Simulation summary

[PBE] gallium telluride (Ga7Te10) (R32, #155): lattice constant a = 14.73 Å, lattice constant c = 18.17 Å; vs observed: a = 14.323, c = 17.855 Å (diffraction)
[PBE] ordered GeSe0.5S0.5, isolated sheet: electron affinity = 3.36 eV
[HSE06@PBE] MgAl2HfO6 (Imm2): calculated widest gap near the Fermi level = 5.687 eV, calculated gap between filled and empty levels = 5.687 eV
[PBE+D3(BJ)] Cs2Pb2BrCl5 (I4/mmm, #139) (remark: doubtful: the cell and its end members may not have kept one structure): energy of mixing from CsPbBr3 and CsPbCl3 in the Pm-3m structure = 1.770 meV/atom